Calculated properties

ordered CdSe0.5Te0.5 (space group Pmc21, orthorhombic), arsenic at the selenium position, sublattice concentration 1/8 | HISS | calculated widest gap near the Fermi level 1.264 eV | net spin moment of the cell 1 μB | largest spin moment on one atom 0.270 μB
MgZn3W4O16 (space group P2, monoclinic) | HSE06 | calculated widest gap near the Fermi level 4.493 eV | calculated gap between filled and empty levels 4.493 eV
Ge8S3Se4Te (space group Pm, monoclinic), neutral sulfur monovacancy (site 3 of 3), periodic cell with 32 atoms | LDA | calculated widest gap near the Fermi level 0.621 eV | calculated gap between filled and empty levels 0.621 eV
AgGeAsO5 (space group C2/c, monoclinic), neutral arsenic monovacancy, periodic cell with 32 atoms | HSE06 (remark: doubtful) | calculated widest gap near the Fermi level 1.244 eV
C3Se2Cl4 (space group P21/m, monoclinic), neutral selenium monovacancy, periodic cell with 36 atoms | r2SCAN-L | calculated widest gap near the Fermi level 1.117 eV | calculated gap between filled and empty levels 1.117 eV
Ba2SrB2O6 (space group R-3m, rhombohedral), silicon at the boron position, sublattice concentration 1/8 | r2SCAN+D3(BJ) | calculated widest gap near the Fermi level 1.921 eV | calculated gap between filled and empty levels 1.921 eV
AuAgF6 (space group R-3, rhombohedral) | r2SCANh | calculated widest gap near the Fermi level 0.698 eV | calculated gap between filled and empty levels 0.698 eV
BaSr2GaO4F (space group I4/mcm, tetragonal), lead at the gallium position, sublattice concentration 1/4 | DD-r2SCANH (remark: doubtful) | calculated widest gap near the Fermi level 2.788 eV
ε-indium monoselenide | PBE0 | calculated widest gap near the Fermi level 1.798 eV | calculated gap between filled and empty levels 1.798 eV; vs experimental value: band gap = 1.31 eV (4 K, near-band-edge photoluminescence peak)
Na2LaTlI6 (space group R3, rhombohedral), neutral sodium monovacancy (site 2 of 2), periodic cell with 30 atoms | HSE06 | calculated widest gap near the Fermi level 3.147 eV | calculated gap between filled and empty levels 0.391 eV | net spin moment of the cell 1 μB | largest spin moment on one atom 0.224 μB
Ga2BAs3 (space group I-4m2, tetragonal), neutral gallium-on-arsenic antisite defect (next to 4 Ga), periodic cell with 54 atoms | SCAN | calculated widest gap near the Fermi level 0.322 eV | calculated gap between filled and empty levels 0.000 eV
CaPbTi2O6 (space group Amm2), neutral Ti interstitial, 40-atom cell | r²SCAN | calculated widest gap near the Fermi level 2.275 eV | calculated gap between filled and empty levels 0.000 eV
strontium orthostannate (Sr2SnO4) (space group P42/ncm, tetragonal), hydrogen at the oxygen position (site 3 of 3), sublattice concentration 1/16 | AM05 | calculated widest gap near the Fermi level 2.490 eV | calculated gap between filled and empty levels 0.000 eV; vs experimental value: undoped Sr2SnO4 (Cmce): optical gap = 4.6 eV (roughly, at an unstated temperature, by optical absorption)
In2Ga2P3As (space group Cm, monoclinic) | EV93 | calculated widest gap near the Fermi level 0.966 eV | calculated gap between filled and empty levels 0.966 eV
SrCuAs (space group I41md), La substituting for Sr, 1 in 10 | HSE06 | calculated widest gap near the Fermi level 0.543 eV | calculated gap between filled and empty levels 0.000 eV
Ba2ThAg2Se5 (space group C2/m, monoclinic), strontium at the barium position, sublattice concentration 1/6 | PBEsol | calculated widest gap near the Fermi level 0.942 eV | calculated gap between filled and empty levels 0.942 eV
Zn7Se6Te (space group Imm2), neutral Se vacancy (site 2 of 3), 28-atom cell | TASK | calculated widest gap near the Fermi level 1.833 eV | calculated gap between filled and empty levels 1.833 eV
InGa5P3As3 (space group Pmm2), neutral P-on-Ga antisite (next to 3 As and 1 P), 24-atom cell | HSE06 | calculated widest gap near the Fermi level 0.478 eV | calculated gap between filled and empty levels 0.048 eV
Rb2Li2ThO4 (space group C2/m, monoclinic) | OFR2 | calculated widest gap near the Fermi level 3.768 eV | calculated gap between filled and empty levels 3.768 eV
HfSn2S2Se4, neutral Se vacancy (next to 2 Hf and 1 Sn) in a sheet, 27-atom cell | optB88-vdW | calculated widest gap near the Fermi level 0.544 eV | calculated gap between filled and empty levels 0.544 eV
TiMnIrGe (space group F-43m, cubic), neutral germanium-on-iridium antisite defect, periodic cell with 32 atoms | PBEsol0 | calculated widest gap near the Fermi level 1.195 eV | calculated gap between filled and empty levels 1.195 eV | net spin moment of the cell 1 μB | largest spin moment on one atom 0.262 μB
Tl2ZrBr6 (space group R-3, rhombohedral), scandium at the zirconium position, sublattice concentration 1/4 | rVV10 | calculated widest gap near the Fermi level 2.376 eV | calculated gap between filled and empty levels 0.000 eV
pyrite-type magnesium peroxide, beryllium at the oxygen position, dopant: Be, 12.5% | HSE06 | calculated widest gap near the Fermi level 3.538 eV | calculated gap between filled and empty levels 3.538 eV; vs experimental value: MgO2 (Pa-3): optical gap = 4.41 eV (nanostructure, UV-Vis absorption)
RbNbAsO5Cl (space group P4/nmm, tetragonal), neutral chlorine monovacancy, periodic cell with 36 atoms | DD-r2SCANH | calculated widest gap near the Fermi level 3.609 eV | calculated gap between filled and empty levels 3.221 eV | net spin moment of the cell 1 μB | largest spin moment on one atom 0.443 μB
GaAl3As3Sb (space group Pmm2), neutral As-on-Ga antisite, 32-atom cell | HSE12s | calculated widest gap near the Fermi level 0.423 eV | calculated gap between filled and empty levels 0.423 eV
cubic strontium titanate (space group Pm-3m, cubic), nickel at the titanium position, dopant: Ni, 25% | LDA (remark: doubtful) | calculated widest gap near the Fermi level 0.739 eV; vs experimental value: undoped SrTiO3 (cubic perovskite, Pm-3m): band gap = 3.2 eV
Sn3PtS7Te (space group R3m, rhombohedral), aluminum at the tin position, sublattice concentration 1/6 | HSE06 | calculated widest gap near the Fermi level 0.725 eV | calculated gap between filled and empty levels 0.000 eV
Ge7S3Se2Te2 (space group P1) | HSE06 | calculated widest gap near the Fermi level 0.780 eV | calculated gap between filled and empty levels 0.780 eV
KRhTe2 (space group R-3m, rhombohedral) | PBEsol | calculated widest gap near the Fermi level 0.465 eV | calculated gap between filled and empty levels 0.465 eV
InAl4P5 (space group I-4m2), Cd substituting for In, 1 in 5 | DD-RSH-CAM | calculated widest gap near the Fermi level 1.850 eV | calculated gap between filled and empty levels 0.000 eV | net spin moment of the cell 1 μB | largest spin moment on one atom 0.085 μB
AgSnAsTe3 (space group P21/m) | r2SCAN+rVV10 | calculated widest gap near the Fermi level 0.462 eV | calculated gap between filled and empty levels 0.462 eV
brownmillerite-type dicalcium aluminate, phosphorus at the oxygen position (site 3 of 3), sublattice concentration 1/20 | HSE06 | calculated widest gap near the Fermi level 2.516 eV | calculated gap between filled and empty levels 1.702 eV | net spin moment of the cell 1 μB | largest spin moment on one atom 0.387 μB